Computed values

[PBEsol] R8 Ge in R-3, -1.5% biaxial strain in the (11-20) plane: unit cell dimension c = 5.772 Å, calculated density = 5.982 g/cm3, mean NN distance = 2.470 Å, shortest Ge–X distance (X in the first shell) = 2.465 Å, longest center-to-vertex distance in the Ge coordination polyhedron = 2.526 Å, relative change in the (11-20) interplanar spacing = 0.948 %; vs measured: unstrained Ge (cubic, Fd-3m): density = 5.323 g/cm³ (298 K)
[PBE] RhCo in R-3m, No. 166, uniaxial [11-20] strain of -1%: unit cell dimension c = 12.76 Å, calculated density = 10.47 g/cm3, mean NN distance = 2.615 Å, shortest Rh–X distance (X in the first shell) = 2.615 Å, longest center-to-vertex distance in the Rh coordination polyhedron = 2.649 Å, mean transverse strain ε_trans = 0.267 %
[PBE] K2CdSiSe4 in I-4, No. 82, uniaxial [110] strain of +0.5%: unit cell dimension c = 8.761 Å, calculated density = 3.561 g/cm3, mean NN distance = 2.622 Å, shortest Se–X distance (X in the first shell) = 2.304 Å, longest center-to-vertex distance in the Se coordination polyhedron = 2.304 Å, mean transverse strain ε_trans = -0.276 %
[PBE] Zr2InS3 in P-3m1, +1.6% biaxial strain in the (10-10) plane: unit cell dimension c = 11.51 Å, calculated density = 4.823 g/cm3, mean NN distance = 2.736 Å, shortest In–X distance (X in the first shell) = 3.508 Å, longest center-to-vertex distance in the In coordination polyhedron = 3.732 Å, relative change in the (10-10) interplanar spacing = -0.886 %
[LDA] La2O3 in P-3m1, No. 164, -2.4% equibiaxial strain in (10-10): unit cell dimension c = 5.805 Å, calculated density = 7.104 g/cm3, mean NN distance = 2.386 Å, shortest O–X distance (X in the first shell) = 2.334 Å, longest center-to-vertex distance in the O coordination polyhedron = 2.762 Å, relative change in the (10-10) interplanar spacing = 2.847 %; vs measured: unstrained La2O3 (P-3m1): density = 6.51 g/cm³ (theoretical full density); unstrained La2O3 (hexagonal, P-3m1): a = 3.938, c = 6.136 Å (precipitate in Ti alloy)
[LDA] CuAu-ordered AlGaAs2 in P-4m2, +0.5% uniaxial strain along [100]: unit cell dimension c = 5.594 Å, calculated density = 4.618 g/cm3, mean NN distance = 2.431 Å, shortest As–X distance (X in the first shell) = 2.431 Å, longest center-to-vertex distance in the As coordination polyhedron = 2.435 Å, mean transverse strain ε_trans = -0.124 %
[PBE] kesterite Cu2ZnSnS4, uniaxial [100] strain of +1.5%: unit cell dimension c = 10.88 Å, calculated density = 4.443 g/cm3, mean NN distance = 2.347 Å, shortest Zn–X distance (X in the first shell) = 2.370 Å, longest center-to-vertex distance in the Zn coordination polyhedron = 2.372 Å, mean transverse strain ε_trans = -0.560 %; vs measured: unstrained Cu2ZnSnS4 (kesterite, I-4): a = 5.427, c = 10.84 Å, density = 4.547 g/cm³ (powder, X-ray density, X-ray diffraction)
[PBEsol] MgCdZn2O4 in R3m, No. 160, +1.5% equibiaxial strain in (11-20): unit cell dimension c = 33.36 Å, calculated density = 5.290 g/cm3, mean NN distance = 1.998 Å, shortest Zn–X distance (X in the first shell) = 1.968 Å, longest center-to-vertex distance in the Zn coordination polyhedron = 2.018 Å, relative change in the (11-20) interplanar spacing = -1.475 %
[PBE] BaSrTi2O6 in I4mm (remark: doubtful: the cell's symmetry or starting geometry may have kept it from a lower structure): unit cell dimension c = 8.199 Å, calculated density = 5.373 g/cm3, mean NN distance = 2.076 Å, shortest Sr–X distance (X in the first shell) = 2.701 Å, longest center-to-vertex distance in the Sr coordination polyhedron = 3.006 Å
[r²SCAN] Cs2Zn3ZrF12 in R-3m, No. 166, +1.2% equibiaxial strain in (0001) (remark: doubtful): unit cell dimension c = 19.15 Å, longest center-to-vertex distance in the Zn coordination polyhedron = 2.141 Å
[PBEsol] Tl5Te3 in I4/mcm, No. 140, +1% equibiaxial strain in (100): unit cell dimension c = 12.83 Å, calculated density = 9.401 g/cm3, mean NN distance = 3.172 Å, shortest Tl–X distance (X in the first shell) = 3.160 Å, longest center-to-vertex distance in the Tl coordination polyhedron = 4.061 Å, relative change in the (100) interplanar spacing = -0.802 %; vs measured: unstrained Tl5Te3 (Cr5B3 type, I4/mcm): density = 9.29 g/cm³ (X-ray density, X-ray diffraction); unstrained Tl5Te3 (I4/mcm): a = 8.929, c = 12.62 Å (diffraction)
[PBE] Bi2Mn2O3Se2 in I4/mmm, +1% uniaxial strain along [100] (remark: not the ground state): unit cell dimension c = 19.33 Å, calculated density = 7.740 g/cm3, mean NN distance = 2.329 Å, shortest Bi–X distance (X in the first shell) = 2.360 Å, longest center-to-vertex distance in the Bi coordination polyhedron = 2.373 Å, mean transverse strain ε_trans = -0.374 %
[PBEsol] Ba2ZrTiO6 in P4/mmm, +2% biaxial strain in the (100) plane: unit cell dimension c = 4.188 Å, calculated density = 6.055 g/cm3, mean NN distance = 2.186 Å, shortest Ba–X distance (X in the first shell) = 2.842 Å, longest center-to-vertex distance in the Ba coordination polyhedron = 2.936 Å, relative change in the (100) interplanar spacing = -1.236 %
[PBEsol] BaSnGe3O9 in P-6c2, +1.2% biaxial strain in the (10-10) plane: unit cell dimension c = 10.45 Å, calculated density = 4.727 g/cm3, mean NN distance = 1.847 Å, shortest Ba–X distance (X in the first shell) = 2.778 Å, longest center-to-vertex distance in the Ba coordination polyhedron = 2.812 Å, relative change in the (10-10) interplanar spacing = -1.174 %; vs measured: unstrained BaSnGe3O9 (P-6c2): a = 6.894, c = 10.233 Å (diffraction)
[PBEsol] K2MnCoF6 in P4/mmm, No. 123, uniaxial [100] strain of +2.4% (remark: not the ground state): unit cell dimension c = 8.222 Å, calculated density = 3.669 g/cm3, mean NN distance = 2.192 Å, shortest Co–X distance (X in the first shell) = 2.019 Å, longest center-to-vertex distance in the Co coordination polyhedron = 2.086 Å, mean transverse strain ε_trans = -0.778 %
[PBE+D3(BJ)] S in Pbam, No. 55, uniaxial [001] strain of -1%: unit cell dimension c = 2.501 Å, calculated density = 2.603 g/cm3, mean NN distance = 2.007 Å, shortest S–X distance (X in the first shell) = 2.007 Å, longest center-to-vertex distance in the S coordination polyhedron = 2.007 Å, mean transverse strain ε_trans = 0.087 %; vs measured: unstrained S (S8 molecular solid, Fddd): density = 2.07 g/cm³ (298 K)
[PBE] CsCu3O2 in P-3m1, No. 164 (remark: doubtful): unit cell dimension c = 5.737 Å; vs measured: a = 5.25, c = 5.442 Å (diffraction)
[LDA] PdNi2Si3 in P4mm, No. 99, uniaxial [100] strain of +1%: unit cell dimension c = 14.34 Å, calculated density = 7.069 g/cm3, mean NN distance = 2.315 Å, shortest Pd–X distance (X in the first shell) = 2.400 Å, longest center-to-vertex distance in the Pd coordination polyhedron = 2.760 Å, mean transverse strain ε_trans = -0.479 %
[PBEsol] Zr3O in P6322, No. 182, uniaxial [11-20] strain of -1.5%: unit cell dimension c = 5.177 Å, calculated density = 6.931 g/cm3, mean NN distance = 2.238 Å, shortest Zr–X distance (X in the first shell) = 2.232 Å, longest center-to-vertex distance in the Zr coordination polyhedron = 2.259 Å, mean transverse strain ε_trans = 0.530 %; vs measured: Zr3O (P6322): a = 5.617, c = 5.185 Å (powder, doped, neutron diffraction)
[PBEsol] β-MnO2 in P42/mnm, -0.5% biaxial strain in the (100) plane: unit cell dimension c = 2.832 Å, calculated density = 5.278 g/cm3, mean NN distance = 1.872 Å, shortest Mn–X distance (X in the first shell) = 1.872 Å, longest center-to-vertex distance in the Mn coordination polyhedron = 1.885 Å, relative change in the (100) interplanar spacing = 0.794 %; vs measured: unstrained MnO2 (pyrolusite, P42/mnm): a = 4.388, c = 2.865 Å (298 K, X-ray diffraction), density = 5.026 g/cm³ (specific gravity)
[PBEsol] ordered Zr0.5Ti0.5Se2 in I-4m2, No. 119, uniaxial [100] strain of +1.5%: unit cell dimension c = 10.45 Å, calculated density = 5.317 g/cm3, mean NN distance = 2.559 Å, shortest Ti–X distance (X in the first shell) = 2.515 Å, longest center-to-vertex distance in the Ti coordination polyhedron = 2.629 Å, mean transverse strain ε_trans = -0.256 %
[PBEsol] perovskite SrTaNO2, +1.5% equibiaxial strain in (100): unit cell dimension c = 8.324 Å, calculated density = 7.979 g/cm3, mean NN distance = 2.151 Å, shortest O–X distance (X in the first shell) = 2.019 Å, longest center-to-vertex distance in the O coordination polyhedron = 2.028 Å, relative change in the (100) interplanar spacing = -0.983 %; vs measured: unstrained SrTaNO2 (tetragonal perovskite, I4/mcm): a = 5.702, c = 8.054 Å
[PBEsol] Si3C in R3m, No. 160, uniaxial [0001] strain of -2%: unit cell dimension c = 17.69 Å
[PBEsol] Cu2ZnSnSe4 in I-42m, +0.75% biaxial strain in the (100) plane: unit cell dimension c = 11.41 Å, calculated density = 5.701 g/cm3, mean NN distance = 2.424 Å, shortest Sn–X distance (X in the first shell) = 2.595 Å, longest center-to-vertex distance in the Sn coordination polyhedron = 2.595 Å, relative change in the (100) interplanar spacing = -0.977 %; vs measured: unstrained Cu2ZnSnSe4 (stannite, I-42m): a = 5.684, c = 11.353 Å (XRD), density = 5.67 g/cm³ (298 K)